{"compound": "ilmenite-type MgGeO3", "space_group": "R-3, No. 148", "system": "ordered R-3 structure with 25% unlike-atom pairs", "experiment": "MgGeO3 (R-3): volume = 9.67 Å³/atom (diffraction)", "method": "PBEsol", "cell volume per atom [Å3/atom]": 9.8}
{"compound": "ZnSbAs", "space_group": "P3m1", "method": "LDA", "cell volume per atom [Å3/atom]": 20.5}
{"compound": "Pt2Pd8MgInGe2", "space_group": "I4/mmm, No. 139", "system": "(001) plane strained biaxially by +1.2%", "method": "SevenNet-l3i5 (machine-learned potential)", "cell volume per atom [Å3/atom]": 16.6}
{"compound": "CrWFe10", "space_group": "Cm, No. 8", "method": "PBEsol", "cell volume per atom [Å3/atom]": 10.5}
{"compound": "WPt7", "space_group": "I4/mmm, No. 139", "method": "EAM (force field)", "cell volume per atom [Å3/atom]": 15.4}
{"compound": "Mo4GeC2As", "space_group": "P-6m2, No. 187", "method": "PBEsol", "cell volume per atom [Å3/atom]": 13.1}
{"compound": "ZrNbMn4", "space_group": "F-43m, No. 216", "system": "++−− spin pattern", "method": "PBEsol", "cell volume per atom [Å3/atom]": 13.2}
{"compound": "GdMgAsO", "space_group": "P4/nmm, No. 129", "method": "r2SCAN", "cell volume per atom [Å3/atom]": 18.8}
{"compound": "HfAlGe", "space_group": "Cmcm, No. 63", "system": "(001) plane strained biaxially by +0.75%", "method": "LDA", "cell volume per atom [Å3/atom]": 17.2}
{"compound": "C10H6Br2AgI4N2", "space_group": "P-1", "system": "at 1 GPa", "method": "rVV10", "cell volume per atom [Å3/atom]": 17.0}
{"compound": "As8Te3", "space_group": "R-3m, No. 166", "system": "(0001) plane strained biaxially by -4.5%", "method": "rev-vdW-DF2", "cell volume per atom [Å3/atom]": 23.7}
{"compound": "TiCoIrPt", "space_group": "P4_222, No. 93", "method": "PBEsol", "cell volume per atom [Å3/atom]": 13.9}
{"compound": "B8AsP3Sb4", "space_group": "C2, No. 5", "method": "PBEsol", "cell volume per atom [Å3/atom]": 14.7}
{"compound": "Pb4CdTe5", "space_group": "C2/m, No. 12", "system": "under 6 GPa", "method": "PET-OMat-S (machine-learned potential)", "cell volume per atom [Å3/atom]": 30.3}
{"compound": "C8H4Cr2Se8P2", "space_group": "Cmce, No. 64", "method": "rVV10", "cell volume per atom [Å3/atom]": 22.1}
{"compound": "Ru2Ge3", "space_group": "R-3c", "system": "-0.5% biaxial strain in the (10-10) plane", "experiment": "unstrained Ru2Ge3 (Pbcn): volume = 14.68 Å³/atom (diffraction)", "method": "PBEsol", "cell volume per atom [Å3/atom]": 16.6}
{"compound": "Pb4SSe2Te", "space_group": "F222, No. 22", "system": "(110) plane strained biaxially by -1.5%", "method": "GFN1-xTB (tight binding)", "cell volume per atom [Å3/atom]": 26.0}
{"compound": "Au4Zn2Al", "space_group": "I4/mmm, No. 139", "system": "(001) plane strained biaxially by +1.6%", "method": "AM05", "remark": "doubtful: it relaxed to a cell whose proportions differ from the given one's by over 8%", "cell volume per atom [Å3/atom]": 16.6}
{"compound": "NiAs-type BaO", "space_group": "P6_3/mmc, No. 194", "system": "under 8 GPa", "method": "PET-OMAD-S (machine-learned potential)", "cell volume per atom [Å3/atom]": 18.4}
{"compound": "ScPd5As", "space_group": "P4/mmm, No. 123", "method": "MACE-MPA-0 (machine-learned potential)", "cell volume per atom [Å3/atom]": 16.4}
{"compound": "MnFe2Pt2Co5", "space_group": "P4mm, No. 99", "method": "PBEsol", "cell volume per atom [Å3/atom]": 11.8}
{"compound": "Pu2Pt2In", "space_group": "P4/mbm, No. 127", "method": "PET-OMat-S (machine-learned potential)", "remark": "not the ground state", "cell volume per atom [Å3/atom]": 22.6}
{"compound": "Ge6SSe3Te2", "space_group": "P3m1, No. 156", "method": "PBEsol", "cell volume per atom [Å3/atom]": 22.7}
{"compound": "C2H7N3S2", "space_group": "P-1, No. 2", "system": "under 2 GPa", "method": "PET-OMAD-S+D3(BJ) (machine-learned potential)", "cell volume per atom [Å3/atom]": 8.3}